First-principles data

Q: What does r2SCAN+rVV10 give for Fe6CoGe (R-3m)?
A: The largest site-resolved magnetic moment is 2.91 μB, the spontaneous magnetization is 2.19 T, the abs((N_↑ − N_↓)/(N_↑ + N_↓)) at EF is 37 % and the energy of the lowest non-ferromagnetic order relative to the ferromagnetic state is 47 meV per magnetic atom.

Q: What does r2SCAN+U give for MgV2O4 (I4_1/a)?
A: The largest site-resolved magnetic moment is 1.51 μB, the spontaneous magnetization is 0.00 T and the energy of the lowest non-ferromagnetic order relative to the ferromagnetic state is -24 meV per magnetic atom.
As measured, MgV2O4 (tetragonally distorted spinel, I-4m2) has an ordered moment of 0.47 μB (for V, neutron diffraction).

Q: What does DFT-r2SCAN give for VBe7Sn8Sb16 (P1)?
A: The largest site-resolved magnetic moment is 2.36 μB, the spontaneous magnetization is 0.00 T and the energy of the lowest non-ferromagnetic order relative to the ferromagnetic state is -2 meV per magnetic atom.

Q: What does DFT-r2SCAN give for Hf3Co8Ga (R3m)?
A: The largest site-resolved magnetic moment is 1.48 μB, the spontaneous magnetization is 0.68 T, the abs((N_↑ − N_↓)/(N_↑ + N_↓)) at EF is 57 % and the energy of the lowest non-ferromagnetic order relative to the ferromagnetic state is 45 meV per magnetic atom.

Task: estimate the r2SCAN+rVV10 result for GdBiTe3 (R3m).
Answer: largest site-resolved magnetic moment 7.03 μB, spontaneous magnetization 0.00 T and energy of the lowest non-ferromagnetic order relative to the ferromagnetic state -1 meV per magnetic atom

Task: estimate the DFT-r2SCAN result for HfMn2Ga5 (I4/mmm) (remark: the magnetic order is undecided).
Answer: largest site-resolved magnetic moment 3.24 μB, spontaneous magnetization 0.58 T, abs((N_↑ − N_↓)/(N_↑ + N_↓)) at EF 23 % and energy of the lowest non-ferromagnetic order relative to the ferromagnetic state 2 meV per magnetic atom

Task: estimate the DFT-r2SCAN result for Mn6GaSnC2 (P4/mmm).
Answer: largest site-resolved magnetic moment 3.16 μB, spontaneous magnetization 0.00 T, abs((N_↑ − N_↓)/(N_↑ + N_↓)) at EF 3 % and energy of the lowest non-ferromagnetic order relative to the ferromagnetic state -64 meV per magnetic atom

Q: What does DFT-r2SCAN give for UPd2Ge2 (I4/mmm)?
A: The largest site-resolved magnetic moment is 2.56 μB, the spontaneous magnetization is 0.00 T, the abs((N_↑ − N_↓)/(N_↑ + N_↓)) at EF is 0.00 % and the energy of the lowest non-ferromagnetic order relative to the ferromagnetic state is -55 meV per magnetic atom.
In the lab, it shows an ordered moment of 1.97 μB (powder, for U, 4.2 K, neutron diffraction).

Task: estimate the DFT-r2SCAN result for Mn2Fe3Ga3 (Cmmm).
Answer: largest site-resolved magnetic moment 3.08 μB, spontaneous magnetization 1.47 T, abs((N_↑ − N_↓)/(N_↑ + N_↓)) at EF 26 % and energy of the lowest non-ferromagnetic order relative to the ferromagnetic state 59 meV per magnetic atom

Q: What does DFT-r2SCAN give for In24MoSi23O72 (C2) (remark: the magnetic order is undecided)?
A: The largest site-resolved magnetic moment is 1.00 μB and the spontaneous magnetization is 0.01 T.

Q: What does DFT-r2SCAN give for Y3Ga3Si (Imm2) (remark: the magnetic order is undecided)?
A: The largest site-resolved magnetic moment is 0.12 μB, the spontaneous magnetization is 0.05 T and the abs((N_↑ − N_↓)/(N_↑ + N_↓)) at EF is 8 %.

Q: What does DFT-r2SCAN give for Y5Sb3 (P6_3/mcm) (remark: the magnetic order is undecided)?
A: The largest site-resolved magnetic moment is 0.26 μB, the spontaneous magnetization is 0.07 T, the abs((N_↑ − N_↓)/(N_↑ + N_↓)) at EF is 13 % and the energy of the lowest non-ferromagnetic order relative to the ferromagnetic state is 1 meV per magnetic atom.

Q: What does r2SCAN+rVV10 give for CeAgZnAs2 (P3m1)?
A: The largest site-resolved magnetic moment is 1.02 μB, the spontaneous magnetization is 0.00 T and the energy of the lowest non-ferromagnetic order relative to the ferromagnetic state is -2 meV per magnetic atom.

Task: estimate the r2SCAN+rVV10 result for RhMo7Se16 (P1) (remark: the magnetic order is undecided).
Answer: largest site-resolved magnetic moment 0.32 μB, spontaneous magnetization 0.02 T and energy of the lowest non-ferromagnetic order relative to the ferromagnetic state 0.0 meV per magnetic atom

Task: estimate the DFT-r2SCAN result for MnPd8Te2 (C2/m).
Answer: largest site-resolved magnetic moment 4.26 μB, spontaneous magnetization 0.00 T, abs((N_↑ − N_↓)/(N_↑ + N_↓)) at EF 0.00 % and energy of the lowest non-ferromagnetic order relative to the ferromagnetic state -6 meV per magnetic atom

Task: estimate the DFT-r2SCAN result for Mn3As (Cmcm).
Answer: largest site-resolved magnetic moment 3.60 μB, spontaneous magnetization 0.00 T, abs((N_↑ − N_↓)/(N_↑ + N_↓)) at EF 0.00 % and energy of the lowest non-ferromagnetic order relative to the ferromagnetic state -93 meV per magnetic atom